1. Mn2La (space group Fd-3m): HISS (remark: not the ground state) net moment 3.1 μB per atom
2. Al2Pt (space group I4/mmm): DFT (PBEsol) volume 15 Å³ per atom [measured: Al2Pt (Fm-3m): volume 17.20 Å³/atom (diffraction)]
3. VMo3Se8 (space group P-6m2): HSE06+D3(BJ) calculated band gap 0.3 eV
4. Ta2NiCl12 (space group P-1), -1.2% [100] uniaxial strain: rVV10 net moment 0.1 μB per atom
5. Sn3Ti2S2Se8 (space group P3m1): r²SCAN+D3(BJ) (remark: doubtful: the gap is so narrow that the bands may be inverted) hole mass (harmonic mean over directions) 0.173 m_e
6. Rb2CdGeTe4 (space group I-42m): WC calculated smallest direct gap 0.785 eV
7. CuAlS2 (space group Pmn21): WC energy of formation -0.8 eV per atom
8. quaternary Heusler SnCoRhMn (space group F-43m): DFT (PBEsol) calculated band gap 0.0 eV
9. ordered GaTe0.375Se0.625 (space group P3m1), (0001) plane strained biaxially by +1.5%: r²SCAN+D3(BJ) lattice constant a 3.937 Å, lattice constant c 32.50 Å, density 5.084 g/cm³, mean distance to the nearest neighbour 2.493 Å, shortest distance from Te to its first shell of neighbours 2.626 Å, longest distance from Te to its first shell of neighbours 2.628 Å
10. K5HBr4 (space group R-3m): PET-MAD-S 1.6 (machine-learned potential) bulk modulus 14 GPa
11. ordered Mg0.25Cd0.25Zn0.5O (space group R3m), (11-20) plane strained biaxially by +2%: MACE-MPA-0 (machine-learned potential) volume 14 Å³ per atom
12. NpI3 (space group P63/m): DFT (r2SCAN) (remark: not the ground state) energy of formation -1.6 eV per atom [measured: NpI3 (Cmcm): formation enthalpy -120 kcal/mol, or -1.3 eV/atom (298 K)]